First-principles data

Formula & Symmetry & Case & Theory & Remark & Result & experiment \\
\hline
ordered Sn0.25Ge0.375Si0.375 & P3m1, trigonal & - & DFT (LDA) & - & cell volume per atom 23.4 Å^3/atom & - \\
In2GaAlSe6 & P-6m2 & - & PBEsol+D3(BJ)-ATM & doubtful & Hill shear modulus 19.32 GPa; polycrystalline Young's modulus (Hill) 53.08 GPa; single-crystal elastic constant C11 91.25 GPa; single-crystal elastic constant C12 76.31 GPa; single-crystal elastic constant C13 40.49 GPa; single-crystal elastic constant C33 133.3 GPa & - \\
ordered Ba0.5Sr0.5TiO3 & Fm-3m, cubic & (001) biaxial strain, ε_∥ = +1.5%, ε_⊥ = 0 & DFT-PBEsol & - & computed lowest direct band-gap energy E_dir 1.715 eV & Ba0.5Sr0.5TiO3 (alloy, Pm-3m): smallest direct gap = 3.96 eV (film, optical transmittance) \\
NbPtS4 & - & 2D sheet, biaxial strain ε_∥ = +2.4% & DFT-PBE & - & average nearest-neighbor distance 2.445 Å; vertical height h between the lowest and highest atoms 2.756 Å; shortest bond length from Nb to its first coordination sphere 2.474 Å; longest Nb bond length in the first coordination shell 2.513 Å & - \\
Ga2NP & P-6m2, hexagonal & - & DFT (LDA) & - & cell volume per atom 18.9 Å^3/atom & - \\
NbSbO5 & Cc & -2.4% biaxial strain in the (001) plane & DFT-PBE & - & longest Sb bond length in the first coordination shell 2.071 Å; (001) out-of-plane strain 1.823 % & - \\
hafnium(IV) telluride (HfTe2) & - & 2D sheet & DFT-PBEsol & - & min. optical phonon freq. at Γ (imag. as negative) 99.22 cm⁻¹ & - \\
Hf3Zr4C2N5 & I4mm & -0.8% biaxial strain in the (001) plane & DFT-PBEsol & - & lattice parameter a 3.197 Å; c 32.10 Å; density 10.06 g/cm³; average nearest-neighbor distance 2.255 Å; shortest bond length from C to its first coordination sphere 2.218 Å; longest C bond length in the first coordination shell 2.354 Å & - \\
Hf2S5SeZr & - & 2D sheet & DFT-PBE & - & directional harmonic mean hole mass ⟨1/m_h*⟩⁻¹ 0.237 m₀ & - \\
HfSSe & - & 2D sheet & DFT-PBEsol & - & valence band maximum below the vacuum level 5.73 eV & - \\
C2GePb & P-4m2, tetragonal & -1% axial strain in the [110] direction & DFT-PBE & - & strain energy per atom 0.726 meV per atom; uniaxial stress σ (positive in tension) -1.478 GPa & - \\
Te & C2/m & - & PET-MAD-S 1.6 (machine-learned potential) & doubtful: it relaxed to a cell whose proportions differ from the given one's by over 8% & cell volume per atom 32.5 Å^3/atom & Te (P3121): volume = 33.99 Å³/atom (diffraction) \\
ordered Cd0.5Zn0.5S & Ima2, orthorhombic & -3% equibiaxial strain in (100) & r²SCAN+rVV10 & - & directional harmonic mean hole mass ⟨1/m_h*⟩⁻¹ 0.428 m₀ & - \\
As5Ga4In2P & Pm, monoclinic & - & PET-MAD-S 1.6 (machine-learned potential) & - & formation energy per atom -0.41 eV/atom & - \\
ZrPdS4 & P2/m & +1.2% biaxial strain in the (100) plane & rVV10 & - & longest Pd bond length in the first coordination shell 2.496 Å; (100) out-of-plane strain -1.173 % & - \\
AlGaNSb & Pmm2, orthorhombic & - & DFT-r2SCAN & - & density of electronic states g(E) within roughly 0.2 eV on either side of the Fermi level 0.275 states/eV per atom; mean carrier speed at the Fermi energy 7.961 10⁵ m/s & - \\
TaW2MoN4 & Amm2 & - & PW91 & doubtful: it includes the strain energy of another functional's geometry & formation energy per atom -0.47 eV/atom & - \\
stishovite (SiO2) & P42/mnm & -2.4% uniaxial strain along [110] & HSE06@PBE & - & computed lowest direct band-gap energy E_dir 7.723 eV & unstrained SiO2 (P42/mnm): optical gap = 8.75 eV (single crystal, 290 K, optical absorption threshold) \\
Ca2NiO6W & Fm-3m, cubic & - & DFT-PBE & doubtful & CBM effective mass 0.70 m₀ & - \\
CaGaN & P4/nmm, tetragonal & +1.6% equibiaxial strain in (001) & DFT-PBEsol & - & cell volume per atom 16.0 Å^3/atom & unstrained CaGaN (P4/nmm): volume = 16.05 Å³/atom (diffraction) \\
LiLu4AlSe8 & F-43m & -2.4% biaxial strain in the (110) plane & DFT-PBEsol & - & CBM effective mass 0.28 m₀ & - \\
Cd2HgS2Se & P3m1, trigonal & - & LAK & - & computed lowest direct band-gap energy E_dir 0.708 eV & - \\
EuZnAlP2 & P21/m & +0.75% uniaxial strain along [010] & SevenNet-0 (machine-learned potential) & - & cell volume per atom 20.3 Å^3/atom & - \\
BiSbTe3 & - & 2D sheet, biaxial strain ε_∥ = +1.5% & WC & - & electron affinity (EA) 4.42 eV & - \\